According to r2SCAN, the (001) surface of Mg15PdHf16N32 in I-4m2 has a surface energy γ of 1.29 J m⁻². At the HSE06 level, AgGa15O16F16 in P2 shows a calculated Eg of 3.15 eV. At the the study of a defect (r²SCAN, against HSE06's band edges) level, Ga on Si's site in Be9Al22Si9As40 in P2 shows a defect formation energy at mid-gap under the most favorable growth conditions of -1.15 eV. According to HSE06 with spin-orbit coupling where it matters, at 300 K, the zinc beryllium selenide ZnBe2Se3 in Imm2 has a hole density-of-states effective mass (HSE06) of 0.58 mₑ. At the HSE06 level, the scandium gallium sulfide ScGaS3 in C2/c shows a calculated smallest direct band-gap energy Eg,dir of 2.31 eV and a calculated band-gap energy (incl. SOC) of 2.13 eV. At the r²SCAN+rVV10 level, Sr2Ca5Zn2As2Se6 in P-3m1 shows a bulk modulus of 55 GPa. According to r2SCAN, TiCo6Al intermetallic in Fm-3m has a mean formation energy of a set of vacancies of 1.50 eV. In the lab, Fe2AlB2 (Cmmm) shows a volume of 9.28 Å³/atom (diffraction). At the r2SCAN level, the iron aluminum boride Fe2AlB2 in P4/mbm shows a V/N of 8.8 Å^3/atom. At the HSE06 level, OsSeS in P213 shows a calculated smallest direct band-gap energy Eg,dir of 1.21 eV, a calculated band-gap energy (incl. SOC) of 0.72 eV, a theoretical density of 10.40 g/cm^3 and a formation energy ΔEcp relative to the most competing phases of 21 meV per atom. According to the study of a defect (r²SCAN, against HSE06's band edges), H_{i} in scandium aluminum oxide ScAlO3 in C2/m has a defect formation energy at mid-gap under the most favorable growth conditions of 0.89 eV. According to r2SCAN, V_{O}^× in pyrochlore Y2Ti2O7 in Fd-3m has a change in total cell magnetization due to one vacancy of 0.00 μ_B. According to r2SCAN, ZnAl2As2Te in Cmc21 has a bulk modulus of 65 GPa.